Ba3RhC3N3 [#176], at 2 GPa; r²SCAN; lattice constant a 9.161 Å; lattice constant c 5.742 Å; density 4.718 g/cm³; mean distance to the nearest neighbour 1.742 Å; shortest distance from C to its first shell of neighbours 1.230 Å; longest distance from C to its first shell of neighbours 1.230 Å [measured: Ba3RhC3N3 (P63/m) at ambient pressure: a = 9.233, c = 5.816 Å (293 K, synchrotron powder diffraction)]
cubic perovskite SrNbO3; r²SCAN; lattice constant a 4.038 Å; density 5.762 g/cm³; mean distance to the nearest neighbour 2.186 Å; shortest distance from Sr to its first shell of neighbours 2.856 Å; longest distance from Sr to its first shell of neighbours 2.856 Å [measured: a = 4.023 Å (cubic perovskite)]
Sc8In2AlGa [Imm2], +4.5% biaxial strain in the (100) plane; r²SCAN; lattice constant a 4.767 Å; lattice constant b 13.01 Å; lattice constant c 8.944 Å; density 4.106 g/cm³; mean distance to the nearest neighbour 2.950 Å; shortest distance from Al to its first shell of neighbours 2.875 Å
GaAlBi2 [#25], -3% biaxial strain in the (001) plane; r²SCAN; lattice constant a 4.374 Å; lattice constant b 4.374 Å; lattice constant c 19.52 Å; density 6.868 g/cm³; mean distance to the nearest neighbour 2.724 Å; shortest distance from Ga to its first shell of neighbours 2.721 Å
BaCaIr2O8 [#5]; r²SCAN; lattice constant a 7.277 Å; lattice constant b 9.126 Å; lattice constant c 6.197 Å; density 6.144 g/cm³; mean distance to the nearest neighbour 1.997 Å; β of the conventional cell 115.0 °
CoAg [#166], -0.8% biaxial strain in the (0001) plane; GGA-PBEsol; lattice constant a 2.650 Å; lattice constant c 13.40 Å; density 10.20 g/cm³; mean distance to the nearest neighbour 2.650 Å; shortest distance from Co to its first shell of neighbours 2.650 Å; longest distance from Co to its first shell of neighbours 2.706 Å
Bi4STe5 [#8]; r2SCAN+D3(BJ); lattice constant a 20.89 Å; lattice constant b 4.332 Å; lattice constant c 7.489 Å; density 7.436 g/cm³; mean distance to the nearest neighbour 2.989 Å; β of the conventional cell 97.04 °
TaPtSe4 [P2/m]; r2SCAN+D3(BJ); lattice constant a 5.956 Å; lattice constant b 3.643 Å; lattice constant c 6.276 Å; density 8.438 g/cm³; mean distance to the nearest neighbour 2.547 Å; β of the conventional cell 90.23 °
silver(I) tricyanomethanide [#46], at 2 GPa; rev-vdW-DF2; lattice constant a 7.844 Å; lattice constant b 8.922 Å; lattice constant c 6.421 Å; density 2.925 g/cm³; mean distance to the nearest neighbour 1.312 Å; shortest distance from N to its first shell of neighbours 1.168 Å [measured: AgC4N3 (Ima2): a = 8.064, b = 9.777, c = 6.279 Å (single crystal, 100 K, single-crystal X-ray diffraction, on the paper's own axes)]
A15 niobium stannide; r²SCAN; lattice constant a 5.304 Å; density 8.845 g/cm³; mean distance to the nearest neighbour 2.730 Å; shortest distance from Nb to its first shell of neighbours 2.652 Å; longest distance from Nb to its first shell of neighbours 3.248 Å [measured: a = 5.3 Å (powder, Debye-Scherrer X-ray diffraction), density 8.91 g/cm³ (x-ray lattice parameters)]
CaIrAlSn [#36], at 2 GPa; r²SCAN; lattice constant a 4.256 Å; lattice constant b 10.48 Å; lattice constant c 7.279 Å; density 7.736 g/cm³; mean distance to the nearest neighbour 2.684 Å; mean distance from the Al site to its 10 nearest neighbours 2.951 Å
HfZrTiSe6 [#149]; HSE06+D3; lattice constant a 6.382 Å; lattice constant c 6.272 Å; density 5.941 g/cm³; mean distance to the nearest neighbour 2.588 Å; shortest distance from Zr to its first shell of neighbours 2.670 Å; longest distance from Zr to its first shell of neighbours 2.670 Å
Sc3CuO [#63], at 3 GPa; r²SCAN; lattice constant a 3.272 Å; lattice constant b 11.19 Å; lattice constant c 8.594 Å; density 4.525 g/cm³; mean distance to the nearest neighbour 2.331 Å; shortest distance from Cu to its first shell of neighbours 2.679 Å
Ti2W2CoPt3Si8 [#12], at 8 GPa; GGA-PBEsol; lattice constant a 9.302 Å; lattice constant b 6.703 Å; lattice constant c 8.335 Å; density 10.21 g/cm³; mean distance to the nearest neighbour 2.403 Å; shortest distance from Pt to its first shell of neighbours 2.424 Å
Hf6NO [#147], -1% biaxial strain in the (0001) plane; r²SCAN; lattice constant a 5.508 Å; lattice constant c 15.55 Å; density 13.43 g/cm³; mean distance to the nearest neighbour 2.223 Å; shortest distance from N to its first shell of neighbours 2.211 Å; longest distance from N to its first shell of neighbours 2.230 Å
Zr2Sn2S5Se3 [#156], at 4 GPa; HSE06+D3; lattice constant a 3.644 Å; lattice constant c 22.67 Å; density 5.205 g/cm³; mean distance to the nearest neighbour 2.567 Å; shortest distance from Se to its first shell of neighbours 2.639 Å; longest distance from Se to its first shell of neighbours 2.658 Å
SrCu [#166], +1.5% biaxial strain in the (0001) plane; r²SCAN; lattice constant a 4.357 Å; lattice constant c 23.25 Å; density 3.940 g/cm³; mean distance to the nearest neighbour 2.858 Å; shortest distance from Sr to its first shell of neighbours 3.200 Å; longest distance from Sr to its first shell of neighbours 3.206 Å
PdAu2 [#12], -1.2% uniaxial strain along [010]; r²SCAN; lattice constant a 8.998 Å; lattice constant b 4.023 Å; lattice constant c 5.777 Å; density 16.65 g/cm³; mean distance to the nearest neighbour 2.835 Å; shortest distance from Pd to its first shell of neighbours 2.826 Å
Ta3W3Mo2 [#71]; r²SCAN; lattice constant a 3.206 Å; lattice constant b 4.552 Å; lattice constant c 18.09 Å; density 16.18 g/cm³; mean distance to the nearest neighbour 2.735 Å
Zr4CoNi [#97]; r²SCAN; lattice constant a 6.384 Å; lattice constant c 5.366 Å; density 7.326 g/cm³; mean distance to the nearest neighbour 2.714 Å
HfMn3Ga8 [#156], at 6 GPa; r²SCAN (remark: doubtful: two programs disagree under PBEsol); lattice constant a 5.099 Å; longest distance from Mn to its first shell of neighbours 3.157 Å
Ti3PtS8 [#166]; HSE06+D3; lattice constant a 6.761 Å; lattice constant c 17.99 Å; density 4.163 g/cm³; mean distance to the nearest neighbour 2.396 Å; shortest distance from S to its first shell of neighbours 2.393 Å; longest distance from S to its first shell of neighbours 2.415 Å
Pt7Ni [#225], -3% uniaxial strain along [111]; GGA-PBEsol; lattice constant a 7.735 Å; density 20.46 g/cm³; mean distance to the nearest neighbour 2.697 Å; shortest distance from Pt to its first shell of neighbours 2.697 Å; longest distance from Pt to its first shell of neighbours 2.772 Å; mean transverse strain 1.131 %
Fe5Ge [#164]; GGA-PBEsol; lattice constant a 3.976 Å; lattice constant c 4.878 Å; density 8.748 g/cm³; mean distance to the nearest neighbour 2.411 Å; shortest distance from Fe to its first shell of neighbours 2.397 Å; longest distance from Fe to its first shell of neighbours 2.863 Å
Se2S [#1], -1.2% biaxial strain in the (001) plane; HSE06+D3; lattice constant a 5.775 Å; lattice constant b 5.814 Å; lattice constant c 5.941 Å; density 3.274 g/cm³; mean distance to the nearest neighbour 2.207 Å; shortest distance from S to its first shell of neighbours 2.181 Å
Be2HgZn2Se5 [R3m], -0.75% uniaxial strain along [11-20]; r²SCAN; lattice constant a 3.921 Å; lattice constant c 49.05 Å; density 5.708 g/cm³; mean distance to the nearest neighbour 2.350 Å; shortest distance from Hg to its first shell of neighbours 2.598 Å; longest distance from Hg to its first shell of neighbours 2.620 Å
Co2IrNi3Ga2 [P-4m2], +0.75% biaxial strain in the (001) plane; r²SCAN; lattice constant a 3.710 Å; lattice constant c 6.888 Å; density 10.96 g/cm³; mean distance to the nearest neighbour 2.508 Å; shortest distance from Co to its first shell of neighbours 2.508 Å; longest distance from Co to its first shell of neighbours 2.624 Å
Fe7Co3PdNi3 [#99]; GGA-PBEsol; lattice constant a 2.582 Å; lattice constant c 23.57 Å; density 8.981 g/cm³; mean distance to the nearest neighbour 2.459 Å
Hf3IrAu2Al3 [#189], at 4 GPa; r²SCAN; lattice constant a 6.641 Å; lattice constant c 4.067 Å; density 12.86 g/cm³; mean distance to the nearest neighbour 2.630 Å; shortest distance from Au to its first shell of neighbours 2.578 Å; longest distance from Au to its first shell of neighbours 2.856 Å
Ni5Cu7 [#65]; GGA-PBEsol; lattice constant a 4.979 Å; lattice constant b 14.91 Å; lattice constant c 3.510 Å; density 9.408 g/cm³; mean distance to the nearest neighbour 2.465 Å
BaTiSe3 [P63/mmc], -2% uniaxial strain along [0001]; r²SCAN; lattice constant a 7.110 Å; lattice constant c 5.934 Å; density 5.396 g/cm³; mean distance to the nearest neighbour 2.752 Å; shortest distance from Ba to its first shell of neighbours 3.555 Å; longest distance from Ba to its first shell of neighbours 3.595 Å [measured: unstrained BaTiSe3 (2H-BaNiO3 type, P63/mmc): a = 7.054, c = 6.033 Å]
ytterbium oxysulfide [#164]; HSE; lattice constant a 3.692 Å; lattice constant c 6.463 Å; density 8.928 g/cm³; mean distance to the nearest neighbour 2.326 Å; shortest distance from S to its first shell of neighbours 2.815 Å; longest distance from S to its first shell of neighbours 2.815 Å [measured: a = 3.722 Å (powder XRD), density 8.69 g/cm³ (X-ray)]